Simulation summary

compound; symmetry; system; functional; remark; result; lab value
Ba6PtNi(10-10) surface; P-31c; 13.2 Å thick film; DFT-HSE06; -; calculated Eg 0.00 eV; -
Ti2ZrMoC4(11-20) surface; R3m; 4.7 Å thick film; DFT-HSE06; doubtful: it includes the strain energy of another functional's geometry; surface energy γ 3.53 J/m2; -
HfZr6N7; C2/m; neutral Zr vacancy defect (site 1 of 3), 28-atom simulation cell, with respect to the elemental phases; TM; doubtful: it includes the strain energy of another functional's geometry; defect formation enthalpy ΔHf 3.38 eV; -
Cd2ZnSSe2(110) surface; Cmc2_1; 12.4 Å thick film; HISS; -; calculated smallest direct gap 2.229 eV; -
Pt2CuZn(11-20) surface; R-3m; 6.9 Å thick film; DFT-r2SCAN; -; work function φ 4.67 eV; -
TlSe-type InGaTe2; I4/mcm; -; MACE-MPA-0 (machine-learned potential); -; formation energy from the elements -0.33 eV per atom; -
PtPd3Al3Si; R3; Ag substitutional on Pt, substituted fraction x = 1/4; DFT-HSE06; doubtful: it includes the strain energy of another functional's geometry; substitutional energy 2.67 eV; -
BaAs2P; C2/m; -; PET-OMAD-S (machine-learned potential); -; volume per atom 26.1 A^3/atom; -
Si4GeSn3; R3; neutral Sn on the Ge site, 32-site supercell; DFT-r2SCAN; -; density of states within about 0.4 eV of the Fermi energy 0.240 states/eV per atom; -
ZrWCoSi2(100) surface; I-4m2; 7.5 Å thick film; HISS; -; total magnetic moment per atom 0.18 Bohr magnetons per atom; -
Mg2Y; I41/amd; Ta substituting for Y, 1 in 8; vdW-DF2; doubtful: it includes the strain energy of another functional's geometry; substitutional energy 1.40 eV; -
CsCl-type GdAl(110) surface; -; 7.6 Å thick film; r2SCAN+SOC; -; "density of states within about 0.2 eV of the Fermi energy 0.541 states/eV per atom; largest on-site spin moment 7.022 μ_B; largest magnitude of the atomic orbital moment μL 0.029 μ_B"; -
Rb4RhO4; C2/m; -; SCAN; -; "lowest photon energy hν with α ≥ 10 μm⁻¹ 2.029 eV; power reflection coefficient at 589 nm 25.29 %; refractive index n (λ = 589 nm) 2.806; extinction coefficient at 589 nm 0.733; refractive index n (λ = 193 nm) 2.032; extinction coefficient at 193 nm 0.762"; -
LaY4Al2; -; (11-20)-oriented film, around 8 Å in thickness, indices relative to the ordered structure's axes; DFT-HSE06; -; calculated Eg 0.00 eV; -
HfCoAl; P31m; neutral Hf-on-Al antisite, 27-atom cell, from the pure elements; MACE-MPA-0 (machine-learned potential); -; defect formation enthalpy ΔHf 1.12 eV; -
In2BiTe; Cmcm; -; DFT-HSE06; doubtful: it includes the strain energy of another functional's geometry; formation energy from the elements -0.15 eV per atom; -
AgCu(100) surface; P4/nmm; 5.7 Å thick film; DFT-r2SCAN; -; surface energy γ 1.33 J/m2; -
Pd2AuZn; -; (110)-oriented film, ~9 Å thick, outermost Au replaced by Mg; DFT-HSE06; doubtful; work function φ 4.07 eV; -
Ga2Al3N5; I-4m2; -; DFT-r2SCAN; -; "calculated largest energy gap near the Fermi level 3.443 eV; calculated energy of the lowest unoccupied state relative to the highest occupied state 3.443 eV"; Al0.6Ga0.4N (alloy, wurtzite, P63mc): band gap 4.72 eV (film, 295 K, optical transmission)
In3GaPAs3; Cm; -; DFT-HSE06; -; "length of lattice vector a 13.95 Å; cell parameter along the b axis 4.207 Å; cell length c 7.284 Å; mass per unit volume 5.282 g/cm^3; average distance from each atom to its closest neighbor 2.520 Å; β (conventional cell) 99.88 degrees"; -
MoVS3Se; P1; Nb substitutional on Mo (next to 4 S and 2 Se), substituted fraction x = 1/4; HSE06+D3(BJ); -; "density of states within about 0.4 eV of the Fermi energy 0.145 states/eV per atom; spin polarisation near the Fermi level -36.60 %; total spin magnetic moment of the cell 4.618 μ_B; largest on-site spin moment 1.234 μ_B"; -
NaLiAu2Br4; P2/m; -; DFT (LDA); doubtful: it includes the strain energy of another functional's geometry; E_mix (ref. LiAuBr2 and NaAuBr2, both R-3m) 7.527 meV/atom; -
La3Co2Ge4; C2/m; -; DFT-PBEsol; -; shortest interatomic contact 2.329 Å; -
Ti3FeIr2(110) surface; P4/mmm; 4.1 Å thick film; r2SCAN+rVV10; -; "density of states within about 0.2 eV of the Fermi energy 1.011 states/eV per atom; spin polarisation near the Fermi level -9.52 %; largest on-site spin moment 2.728 μ_B"; -